Calculated properties

formula; symmetry; system; experiment; method; remark; result
β-MoGe₂; -; -; MoGe2 (phase not stated): band gap 0 eV (metallic, no gap); r2SCAN+rVV10; -; computed bandgap 0.0 eV
tetragonal BeZn₃Te₄; #121; Hᵢ defect; -; the study of a defect (r2SCAN+rVV10, against HSE06's band edges); -; E_form (mid-gap Fermi level, growth conditions favoring the defect) 1.69 eV
Sr3CuZn2Si3; Cmcm; (302) surface; -; r2SCAN meta-GGA; -; work function Φ 3.5 eV
monoclinic TcCu₁₆Y₇O₃₂; #5; -; -; r2SCAN+U; -; K0 179 GPa
Sr2MgGeO5; Ima2; ion: Cu, by: interstitial, directions: 1; -; r2SCAN (on a learned potential's structures, which DFT didn't relax again where its forces were small, with any size correction from that potential's own relaxations); here with no correction for the supercell's size; migration energy Em of Cu_i along the easiest route 0.45 eV
hexagonal BiCu₆Ca₆SbP₄; #174; -; -; r2SCANh; -; net spin moment 0.0 μB/atom
Hf16N; P-3m1; no spin; -; r2SCAN meta-GGA; -; "mass per unit volume 13.20 g cm⁻³; cohesion energy 6.52 eV/atom; D(EF) 0.555 per eV per atom"
monoclinic Be₃Cd₂Se₅; #5; -; -; r2SCAN+rVV10; -; "mass per unit volume 5.13 g cm⁻³; E_hull (compound itself excluded from the hull) 37 meV atom⁻¹; cohesion energy 3.60 eV/atom"
rhombohedral Er₂SrTe₄; #166; -; -; r2SCAN+rVV10; 4f moments left out; net spin moment 0.0 μB/atom
monoclinic Sn₄Y₁₈Rb₃Se₁₇; #12; -; -; GGA-PBEsol; -; γ (most stable face and termination) 0.41 J/m^2
Ni2Nb9S6; P-62m; -; -; r2SCAN+rVV10; -; K0 130 GPa
rhombohedral Cr₃Sc₂O₁₂; #148; -; -; G0W0@r2SCAN; -; computed G0W0 band gap 4.57 eV
TaNb3Fe4Ru4Al4; P-43m; -; -; r2SCAN meta-GGA; -; "shear modulus 139 GPa; modulus of elasticity in tension 348 GPa"
cubic LiRb₂SbCl₆; #225; -; -; r2SCAN+rVV10; -; net spin moment 0.0 μB/atom
CdI2-type SiS₂; -; -; SiS2 (I-42d): volume 21.34 Å³/atom (diffraction); HSE06+D3; -; mean atomic volume 17 Å^3/atom
rhombohedral CH₄S₆; #146; -; -; r2SCAN+rVV10; -; K0 14 GPa
Pr3Al3V2O12; Ia-3d; -; -; r2SCAN meta-GGA; "4f moments left out; the magnetic order is undecided"; maximum local moment m_max 1.56 μ_B
(131)-oriented orthorhombic SbTe₃ surface; #63; -; -; r2SCAN+D4; perhaps lowered by a distortion; surface energy σ 0.1 J/m^2
orthorhombic Al₂RbCs₂AsSe₃; #19; -; -; r2SCAN+rVV10; -; net spin moment 0.0 μB/atom
YFe3; R-3m; (01-15) surface; -; r2SCAN meta-GGA; -; work function Φ 3.4 eV
orthorhombic CuSi₂P₃; #44; -; -; HSE06 hybrid DFT; -; computed smallest direct gap 0.27 eV
trigonal PtMgTeO₆; #163; -; -; HSE06 hybrid DFT; -; computed smallest direct gap 4.05 eV
rhombohedral Mg₄As₂Te; #166; -; -; HSE06+D3; -; computed bandgap 1.4 eV
CaGeO3 perovskite; Pnma; -; CaGeO3 (triclinic, P-1): formation enthalpy -1285.3 kJ/mol (298 K); GGA-PBEsol; -; E_f -2.4 eV/atom